First-principles data

Within HSEsol, La₁₁CeAu₁₂Bi₁₆ (P4̄) is found to have a largest atomic moment of 1.01 μB and a magnetisation of 0.01 T.

Within HSE06, NaInTe2 (Ibam) is found to have a volume of 32.1 Å³ per atom. Experiment gives NaInTe2 (I4/mcm) a volume of 31.53 Å³/atom (diffraction).

Within r2SCAN, Ba₂CdAs₂ (Cmc2₁) is found to have a density of 5.42 g/cm³, an energy above competing phases of -70 meV/atom and a cohesive energy of 3.34 eV/atom.

Nb₅Mo (P4/mmm) was studied in r2SCAN, where its density equals 8.84 g/cm³, its energy above competing phases equals 6 meV/atom, its cohesive energy equals 6.34 eV/atom and its states at Fermi level equals 1.11 per eV per atom.